DFT results

compound  symmetry  theory  formation energy [eV per atom]  observed
PrFeSi2  Cmcm  DFT (r2SCAN)  -0.57  -
PbAc4Se3  I4/mmm  r²SCAN+rVV10  -1.85  -
AlSiP3  Pnma  r²SCAN+rVV10  -0.39  -
Ti4NbSiSb2  I4/mcm  DFT (r2SCAN)  -0.64  -
inverse perovskite Ca3TlN  -  r²SCANh  -0.75  -
GdRu2Si  Cmcm  DFT (r2SCAN)  -0.64  -
YCCl  C2/m  rev-vdW-DF2  -1.42  -
Cu2ZnSnS4  I-42m  r²SCAN+rVV10  -0.57  Cu2ZnSnS4 (I-4): formation enthalpy -468 kJ/mol (at 298 K, by reaction calorimetry from simple sulphides)
KHoS2  R-3m  DFT (r2SCAN)  -2.19  -
Bi4GeS7  P-3m1  HSE06+D3  -0.35  -
Mg2Hg7  P-3m1  DFT (r2SCAN)  -0.06  -
Ti6O2N  P-31m  DFT (r2SCAN)  -1.79  -